Calculations on orthorhombic ZrPdSi (Pnma) with DFT-HSE06 (remark: doubtful: it includes the strain energy of another functional's geometry) yield an energy of formation of -1.2 eV/atom. With DFT (LDA), we obtain for Ru2Ge (Immm) an energy of formation of 0.1 eV/atom. Calculations on monoclinic Au₂Ga₂S₃Se (C2) (constrained to the Ag₂Ga₂S₃Se lattice) with DFT-HSE06 (remark: without LO-TO splitting) yield a top optical phonon of 348 cm-1. Calculations on rhombohedral TaIrRuAl (R3m) with DFT-HSE06 yield a density of states within about 0.4 eV of the Fermi level of 0.730 states/eV per atom. With DFT (LDA), we obtain for tetragonal Au₂Cu₂Sn (I4mm) a density of states within about 0.2 eV of the Fermi level of 0.235 states/eV per atom. Calculations on monoclinic Zn₃Sn₂SiP₆ (C2) with r²SCAN+rVV10 yield a mean electron mass of 0.19 m_e. Calculations on Ag2AlBSe4 (I-4) with DFT-PBEsol yield a bulk modulus of 72 GPa. With SevenNet-0 (machine-learned potential), we obtain for tetragonal AlLaZnIn₂ (I4mm) a lowest optical phonon at the zone centre (negative if imaginary) of 32.09 cm⁻¹. With MACE-MPA-0 (machine-learned potential), we obtain for rhombohedral Sc₂SeTe (R3̄m) an energy of formation of -1.4 eV/atom. With TPSS, we obtain for trigonal TaNbW₂C₂ (P3m1) a density of states within about 0.2 eV of the Fermi level of 0.341 states/eV per atom. With PET-OMat-S+D3(BJ) (machine-learned potential), we obtain for monoclinic BiInSb₂S₆ (Cm) (at p = 2 GPa) a volume of 23 Å³/atom. In experiments on unstrained CaO (NaCl structure, Fm-3m), the smallest direct gap is 6.88 eV (2 K, at X). Calculations on CaO (+5.4% shear deformation between [110] and [001]) with DFT-HSE06 yield a calculated smallest direct gap of 5.622 eV, an energy relative to the unstrained cell of 10.18 meV/atom and a shear stress of 4.377 GPa. Calculations on WTlOBr4 (C2/m) (+1.6% biaxial strain in the (100) plane) with rVV10 (remark: doubtful: two programs disagree under rVV10) yield an energy relative to the unstrained cell of 5.598 meV/atom. Calculations on CrAg3S4 (P-43m) (on the lattice of CrAg3Se4) with DFT-HSE06 (remark: doubtful; without LO-TO splitting) yield a top optical phonon of 394 cm-1. Calculations on trigonal CdZn₃Te₄ (P3m1) with HISS+SOC yield a calculated smallest direct gap of 1.859 eV. With DFT-PBEsol, we obtain for tetragonal Na₂GeN₂ (I4/mmm) (ε_biax = -1.5% in the (100) plane) a calculated band gap of 0.4 eV. In experiments on MnCo2Al (alloy, Pm-3m), the formation enthalpy is -110.4 kJ/mol (298 K, high-temperature direct synthesis calorimetry). Calculations on MnCo2Al (Fm-3m) with MACE-MPA-0 (machine-learned potential) yield an energy of formation of -0.4 eV/atom. With evGW0@r²SCAN, we obtain for orthorhombic Cu₂CdSiS₂Se₂ (Fmm2) (at p = 2 GPa) a calculated band gap of 1.5 eV. As measured, unstrained SiO2 (tridymite, orthorhombic) has a density of 2.27 g/cm³. With DFT-r2SCAN, we obtain for moganite (SiO₂) (C2/c) (ε_biax = -1.5% in the (100) plane) a lattice constant a of 13.76 Å, a lattice constant b of 4.794 Å, a lattice constant c of 8.583 Å, a density of 2.703 g/cm³, a mean distance to the nearest neighbour of 1.611 Å and a shortest distance from O to its first shell of neighbours of 1.611 Å. With SevenNet-0+D3(BJ) (machine-learned potential), we obtain for orthorhombic La₄TeSe₃Cl₄ (Fmm2) a highest zone-centre vibration of the computed cell of 200.2 cm⁻¹. With DFT (LDA), we obtain for orthorhombic BeSnPAs (I2₁2₁2₁) a hole mass (harmonic mean over directions) of 0.178 m_e. With DFT-PBEsol, we obtain for trigonal MgBe₅S₂Te₄ (P3m1) (remark: without LO-TO splitting) a top optical phonon of 604 cm-1. With PET-OMAD-S (machine-learned potential), we obtain for tetragonal Ca₂AuMg (P4/mmm) a volume of 25 Å³/atom. With MACE-MPA-0 (machine-learned potential), we obtain for La4Sc2O9 (P-3m1) an energy of formation of -3.5 eV/atom.